{"formula": "gallium sulfide (GaS)", "sg": "P-62c", "xc": "r²SCAN+rVV10", "formation energy [eV per atom]": -0.77, "experiment": "GaS (P63/mmc): formation enthalpy = -46.4 kcal/mol (298 K, combustion calorimetry)"}
{"formula": "CsGaOF2", "sg": "Pbcm", "xc": "DFT-r2SCAN", "formation energy [eV per atom]": -2.64}
{"formula": "neodymium copper oxide (NdCu2O4)", "sg": "C2/c", "xc": "DFT-r2SCAN", "formation energy [eV per atom]": -1.85}
{"formula": "calcium palladium zinc silicide (CaPdZnSi2)", "sg": "I-4m2", "xc": "DFT-r2SCAN", "formation energy [eV per atom]": -0.61}
{"formula": "BiZn6InSn4O6", "sg": "Pm", "xc": "r²SCAN+rVV10", "formation energy [eV per atom]": -0.98}
{"formula": "magnesium nickel zinc germanide (Mg2NiZn2Ge)", "sg": "C2/m", "xc": "DFT-HSE06", "formation energy [eV per atom]": -0.20}
{"formula": "KZr2N3", "sg": "P-3m1", "xc": "DFT-r2SCAN", "formation energy [eV per atom]": -1.55}
{"formula": "AgBi2O6", "sg": "P42/mnm", "xc": "DFT-PBEsol", "formation energy [eV per atom]": -0.64}
{"formula": "Sm(SeO4)(OH)", "sg": "P-1", "xc": "r²SCAN+rVV10", "formation energy [eV per atom]": -1.88}
{"formula": "LiNi3Sn2 intermetallic", "sg": "Pnnm", "xc": "DFT-r2SCAN", "formation energy [eV per atom]": -0.21}
{"formula": "K2PdAu2 intermetallic", "sg": "Cmce", "xc": "optB86b-vdW", "formation energy [eV per atom]": -0.27}
{"formula": "(N2)(N2O4)", "sg": "P21/c", "xc": "r²SCAN+rVV10", "formation energy [eV per atom]": -0.17}
{"formula": "Ag2Nb3AsS6", "sg": "Amm2", "xc": "DFT-r2SCAN", "formation energy [eV per atom]": -0.88}
{"formula": "barium silicide (BaSi)", "sg": "Cmcm", "xc": "DFT-r2SCAN", "formation energy [eV per atom]": -0.53, "experiment": "formation enthalpy = -100 kJ/mol, or -0.519 eV per atom (give or take 0.03, by Knudsen effusion)"}
{"formula": "SiTe2", "sg": "I-4", "xc": "DFT-r2SCAN", "formation energy [eV per atom]": -0.07}
{"formula": "NaTl2CrF6", "sg": "Fm-3m", "xc": "r²SCAN+U", "formation energy [eV per atom]": -2.68}